Within PW91, orthorhombic Au3Ga3Sb2 in Pmm2 is found to have a DOS within ~0.2 eV of E_F of 0.391 states/eV per atom.
Within revTPSS, a 2D slab of ordered Sn0.5Ge0.5Bi2Te4 (in-plane strain: +3.6%, biaxial) is found to have a strain energy of 16.24 meV per atom and an average in-plane stress σ_2D (+ tensile, − compressive) of 2.898 N/m.
A 2D slab of ordered Hf0.6Zr0.4S2 was studied in r2SCAN, where its directional harmonic mean hole mass ⟨1/m_h*⟩⁻¹ equals 0.275 m_0.
orthorhombic ordered Sr0.5Ca0.5F2 in Imma was studied in PET-MAD-S 1.6 (machine-learned potential), where its formation energy per atom equals -4.26 eV/atom.
orthorhombic ordered Sn0.5Si0.5O2 in Cmmm (shear strain of +1.8% between the [100] and [001] directions) was studied in PBE, where its lowest zone-center optical phonon frequency (negative if imaginary) equals 142.1 cm-1.
AgCd2AlTe4 in Pm was studied in PBEsol, where its relative energy vs. Pmm2 ordering equals -14.59 meV per atom.
Within GFN1-xTB (tight binding), rhombohedral ordered AlP0.4As0.6 in R3m (remark: without LO-TO splitting) is found to have a top zone-centre optical mode of 428 cm-1.
Within PET-OMAD-S (machine-learned potential), alpha-PbO2-type SnO2 is found to have an atomic volume of 11.9 Å³/atom. When SnO2 (P42/mnm) is measured, the volume is 11.92 Å³/atom (diffraction).
Within PBEsol, SiGe in Pmma is found to have a bulk modulus B_0 of 82 GPa.
Within PW91, wurtzite GaAs (+1.5% axial strain in the [0001] direction) (remark: without LO-TO splitting) is found to have a top zone-centre optical mode of 252 cm-1. As measured, GaAs (P63mc) has a highest zone-centre phonon of 267 cm⁻¹ (nanostructure, Raman scattering at room temperature).
Within PBE, monoclinic Mg3Fe2Ga7 in C2/c is found to have a formation energy per atom of -0.18 eV/atom.
Within WC, orthorhombic Hf3NbO8 in Amm2 ((001)-plane biaxial strain: +0.75%) is found to have a strain energy of 2.151 meV per atom and a mean in-plane normal stress in the tension-positive convention of 4.479 GPa.
Within vdW-DF-C09, trigonal Sc2GeSb2Se7 in P-3m1 is found to have a directional harmonic mean hole mass ⟨1/m_h*⟩⁻¹ of 0.728 m_0.
Within PBE, orthorhombic TiPdSi2 in Pmn21 (+3% strain along [100], no Poisson relaxation) is found to have an average nearest-neighbour interatomic distance of 2.571 Å, a distance from titanium to the closest atom in its first coordination shell of 2.617 Å and a maximum first-shell Ti–neighbour separation r_max of 3.392 Å.
BaSrTi2O6 in P4/mmm (+1.5% shear strain between [110] and [001]) was studied in r2SCAN (remark: doubtful: the result may have an error that comes from the set-up or the analysis), where its conduction-band effective mass equals 0.64 m_0.
Within PBEsol, rhombohedral HfZr3C3N in R3m ((11-20)-plane biaxial strain: -0.8%) is found to have a length of lattice vector a of 3.259 Å, a cell length c of 31.78 Å, a ρ of 8.504 g cm⁻³, an average nearest-neighbour interatomic distance of 2.272 Å, a distance from nitrogen to the closest atom in its first coordination shell of 2.288 Å and a maximum first-shell N–neighbour separation r_max of 2.337 Å.